DFT-PBEsol gives Mg3Zn2S4Te (space group P1, triclinic) a formation energy from the elements of -1.04 eV/atom.
r²SCAN-L gives ScNbSi (space group P4/nmm, tetragonal) a density of states N(E) averaged over approximately EF ± 0.4 eV of 0.762 states/eV per atom.
DFT-r2SCAN gives ZrAlSe (space group P4/nmm, tetragonal) a density of states N(E) averaged over approximately EF ± 0.2 eV of 0.458 states/eV per atom.
HISS+SOC gives L12 TaRh3 (+2.4% uniaxial deformation along [001]) a density of states N(E) averaged over approximately EF ± 0.2 eV of 0.298 states/eV per atom, a mean magnitude of the group velocity on the Fermi surface of 7.298 10⁵ m/s, a strain energy of 8.699 meV per atom and a uniaxial normal stress (compression negative) of 8.608 GPa.
DFT-HSE06 predicts that CaCo2Ge2 (space group I4/mmm, tetragonal) has a density of states N(E) averaged over approximately EF ± 0.2 eV of 0.215 states/eV per atom.
sX-LDA predicts that Ge3S4Te2 (space group P3m1) (on the lattice of Sn3S4Te2) has a calculated band gap of 0.00 eV.
SevenNet-0 (machine-learned potential) gives LiTaN2 (space group R-3m) a minimum optical phonon frequency ω_min at the Γ point (imaginary modes negative) of -121.4 cm-1.
DFT-r2SCAN gives Al2SiSe (space group I-42d, tetragonal) a CBM effective mass of 0.36 m0.
Measurements on ScNbO4 (P2/c) find an optical gap of 4.8 eV (from a fit with excitons, not a Tauc plot, at room temperature, by diffuse reflectance, on a powder). DFT-HSE06 gives ScNbO4 (space group C2/m) a calculated band gap of 4.81 eV.
Experimentally, BaAuSn3 (I4mm) has a volume of 27.75 Å³/atom (293 K, diffraction). DFT-r2SCAN gives BaAuSn3 (space group I4mm, tetragonal) a mean atomic volume of 28.6 Å³/atom.
DFT-HSE06 gives Ir3Zn (space group Pmmm) (remark: without LO-TO splitting) a highest-frequency Γ mode without LO–TO splitting of 210 cm-1.
DFT-r2SCAN predicts that Pt4NbV3 (space group I4/mmm, tetragonal) (keeping the Co4NbV3 lattice) has an avg. NN distance rNN of 2.549 angstrom and a mean Pt-site bond distance (CN = 12) of 2.575 angstrom.